Calculated properties

crystal, symmetry, system, theory, remark, result, experiment
"GaN: GaN with 1 C, 1 Ga and 1 O added, and 2 N removed, in charge state +1, structure 01cd29", -, -, our DFT code (PBEsol), -, energy from the start -0.40 eV, -
"HfN-gated stack of 2.5-nm-thick HfO2 on 0.5-nm-thick SiO2 containing 3 oxygen-plane C, 2 contact-plane W and 1 second-plane C", -, -, PBEsol interface line-up with HSE06 oxide band edges, -, effective work function 4.44 eV, -
Te–In pair in 2 µm thick Si doped to 1.2 × 10¹⁵ cm⁻³, -, -, "VASP (PBE, full mesh)", -, first level above the valence edge 0.867 eV; last level's depth under the conduction edge 0.287 eV; log10 of the dark current -20.3 A/cm², -
K2LiAlF6:Cr³⁺ under a pressure of 8 GPa, -, -, "embedded-cluster CASCI(3,5) on r2SCAN orbitals", -, ²E level 1.947 eV; Stokes shift of ⁴T2 0.325 eV; emission energy 1.669 eV, -
CaBeO2, "I-42d, tetragonal", -, r2SCAN+rVV10, -, calculated band gap 5.4 eV, -
InSb on −1%-strained AlGaSb2 (cation first), -, -, PBEsol, -, size of the barrier's strain 6.83 %, -
BaNi2B2C, "I4/mmm, tetragonal", -, r2SCAN, -, volume 13 Å³ per atom, -
NaThBi4, Cmcm, -, r2SCAN+rVV10, -, density 9.75 g/cm³; cohesive energy 3.38 eV/atom; states at Fermi level 0.517 per eV per atom, -
"HfO2: polar orthorhombic HfO2 with 1 La and 1 Zr added, and 2 Hf and 1 O removed, in charge state −2, structure 9c6bd9", -, -, r2SCAN, -, energy from the start -0.50 eV, -
Cs2ThCl6, "Fm-3m, cubic", -, r2SCAN+rVV10, -, volume 33 Å³ per atom, Cs2ThCl6 (P-3m1): volume = 33.68 Å³/atom (diffraction)
"WC on 2.6 nm HfO2 and 0.7 nm SiO2, contact plane with 2 Re", -, -, our DFT code (PBE), -, threshold voltage 0.149 V; log10 of the gate leakage -6.76 A/cm²; channel charge 7.43 10¹²/cm²; effective work function 4.37 eV; work of separation 2.11 J/m², -
Ba2IrTaO6, Fm-3m, (111) surface, r2SCAN, -, surface energy 1.5 J/m², -
protactinium monocarbide, "Pmmm, orthorhombic", -, r2SCAN+rVV10, -, density 11.22 g/cm³; energy above competing phases 373 meV/atom; cohesive energy 7.49 eV/atom; states at Fermi level 0.80 per eV per atom, -
lutetium oxyfluoride, "F-43m, cubic", -, r2SCAN, -, shear modulus 79 GPa; Young's modulus 204 GPa, -
barium disilicide(11-20) surface, "P6/mmm, hexagonal", -, PBE, -, work function 3.0 eV, -
"WS2 containing 10^20.62 Ta atoms/cm³, grown at 1100 °C and anion richness 0.65 (0 = anion-poor, 1 = anion-rich)", -, -, HSE06 defect energies in mass action, -, log10 of the holes per cm³ 20.62; supersaturation -0.0962 eV, -
"4H-SiC, doped with 10^20.5 cm⁻³ Al, grown at 2200 °C with anion share 0.9 and 10^−1 bar of hydrogen", -, -, HSE06 defect energies in mass action, "hydrogen from H2 or its compound with the anion, whichever gives it the lower chemical potential", log10 of the holes per cm³ 19.74; supersaturation 0.219 eV, -
LaThAl4, P6/mmm, -, r2SCAN, -, volume 24 Å³ per atom, -
BaGa, Cmcm, -, PBE, -, density 4.84 g/cm³; cohesive energy 2.62 eV/atom; states at Fermi level 1.53 per eV per atom, -
chalcopyrite MgSiP2, I-42d, (110) surface, r2SCAN+rVV10, -, surface energy 1.0 J/m², -
BaRh2B2H, "I4/mmm, tetragonal", -, r2SCAN, -, density 7.27 g/cm³; energy above competing phases 62 meV/atom; cohesive energy 5.11 eV/atom; states at Fermi level 0.26 per eV per atom, -
"Si: silicon with 1 As and 1 C added, and 3 Si removed, structure d05191", -, -, our DFT code (PBEsol), -, energy from the start -0.47 eV, -
ThNiAs2, "P4/nmm, tetragonal", -, r2SCAN, -, volume 20 Å³ per atom, -
calcium amide, "I-42d, tetragonal", -, r2SCAN, -, volume 13 Å³ per atom, -
Cu5Ga(0001) surface, "P-62m, hexagonal", -, RPBE, "on the Cu side of (0001), nearest to Cu", barrier to splitting gaseous H2 in RPBE 0.61 eV; transition-state energy for splitting H2 in RPBE 0.61 eV; energy of H2's fragments side by side in RPBE -0.07 eV, -
CrSi2, I4/mmm, -, PBE, -, density 5.02 g/cm³; cohesive energy 4.78 eV/atom; states at Fermi level 0.09 per eV per atom, "CrSi2 (hexagonal, P6222): density = 5 g/cm³ (theoretical density)"
BaAgP, "P63/mmc, hexagonal", -, PBE, -, net magnetic moment 0.0 μB per atom, -
PdHf2S6, "P-3m1, trigonal", -, r2SCAN+rVV10, -, density 5.73 g/cm³; energy above competing phases 48 meV/atom; cohesive energy 5.31 eV/atom, -
HoPtAs, "P63/mmc, hexagonal", -, r2SCAN, -, density 12.14 g/cm³; energy above competing phases -4 meV/atom; states at Fermi level 0.22 per eV per atom, -
"SnSe containing 10^19.95 Na atoms/cm³, grown at 700 °C and anion richness 1 (0 = anion-poor, 1 = anion-rich)", -, -, VASP (PBEsol with hybrid band edges), -, log10 of the holes per cm³ 20.01; acceptor level 0.00163 eV; supersaturation -0.219 eV, -
Pt2Ag(311) surface, "Fd-3m, cubic", -, PBE, -, surface energy 1.3 J/m², -
Tm2AlSi2, "Immm, orthorhombic", -, r2SCAN, -, formation energy -0.8 eV per atom, -